Calculated properties

compound; space group; system; measured; functional; remark; volume [Å³ per atom]
Sc2CS; R3m, No. 160; +1% (0001) biaxial strain; -; r2SCAN; -; 15.7
WPtNi; P4/nmm; -; -; PBEsol; -; 13.7
CuPt-ordered GaAs0.5P0.5; R3m, No. 160; -; -; PBEsol; -; 21.4
chalcopyrite MgSnP2; -; -; -; LDA; -; 24.1
Hf2GeN4; I-42d, No. 122; uniaxially strained by -1.2% along [001]; -; HSE06; -; 12.6
aluminum sulfide (Al2S3); R-3, No. 148; -; -; PBEsol; -; 17.5
Ti2TaSn; Fm-3m, No. 225; -; -; PBEsol; -; 17.3
HfTa3C4; Cmmm, No. 65; -; -; r²SCAN+D3(BJ); -; 11.3
niobium oxide diiodide (NbOI2); C2/m, No. 12; -; -; MACE-MPA-0+D3(BJ) (machine-learned potential); -; 27.6
Ti4Ru3Ag; Pmmm, No. 47; -; -; PBEsol; -; 14.7
SrGeV2O8; C2/m; -; -; LDA; -; 13.3
K2CaH3F; Immm, No. 71; -0.5% (001) biaxial strain; -; PET-MAD-S 1.6 (machine-learned potential); -; 19.4
Na3As-type lithium phosphide; -; P = 3 GPa; Li3P (P63/mmc) at ambient pressure: volume = 14.63 Å³/atom (167 K, diffraction); r2SCAN; doubtful; 13.6
Ag2Ni3As; R-3m, No. 166; -; -; MACE-MPA-0 (machine-learned potential); -; 13.9
TaNb4Mo; Cmmm, No. 65; uniaxially strained by -2% along [100]; -; r2SCAN; -; 17.5
ordered Sc0.25Ga0.25Al0.5N; Cmmm, No. 65; -1% (100) biaxial strain; -; mBEEF; -; 9.2
Rh4SbAs3Se4; R3; -; -; r2SCAN; -; 18.3
FeTaSe3; P21/m; -; -; r²SCAN+D3(BJ); not the ground state; 21.9
ordered In0.25Ga0.75P0.5Sb0.5; P3m1, No. 156; +1.5% (0001) biaxial strain; -; HSE06; -; 26.5
Mn2FeZn; F-43m, No. 216; -; -; PET-OMat-S (machine-learned potential); -; 11.7
ordered PtS0.5Se0.5; P-4m2, No. 115; -; -; PET-OMAD-S (machine-learned potential); -; 19.8
Cs2CaGeCl6; Fm-3m; -; -; vdW-DF3-opt2; -; 30.1
Cs2TlGaCl6; Fm-3m, No. 225; -; -; PET-OMAD-S (machine-learned potential); -; 30.5
Sc3Pd2Au; P4/mmm, No. 123; -; -; mBEEF; -; 18.4
SrPd2P4; I4/mmm, No. 139; -; -; PBEsol; -; 19.0
TaNb3C2P2; P3m1; -; -; HSE06; -; 13.4
SrPb3Se4; Cmmm; -; -; HSE06; -; 29.8
rock salt zinc oxide; Fm-3m, No. 225; -; ZnO (P63mc): volume = 11.90 Å³/atom (293 K, diffraction); AM05; -; 9.7
BaSrSn2N4; I-4; -; -; mBEEF; -; 18.1
ordered Fe2As0.5P0.5; Imma, No. 74; -; -; HSE06; "not the ground state; doubtful: it relaxed to a cell whose proportions differ from the given one's by over 8%"; 14.0
AlB2-type yttrium diboride; -; -; volume = 12.12 Å³/atom (diffraction); vdW-DF2; -; 12.5
Mg4RhAg; P4/mmm, No. 123; -; -; MS-B86bl; -; 18.4